Calculated properties

With HSE06@PBE, we obtain for a two-dimensional (2D) nanosheet of Ge2SSe (Pmc2_1) (2L) a calculated smallest direct gap of 1.890 eV. Experiment gives bulk Ge2SSe (alloy, Pnma) a smallest direct gap of 1.38 eV (polarised absorption and photoreflectance).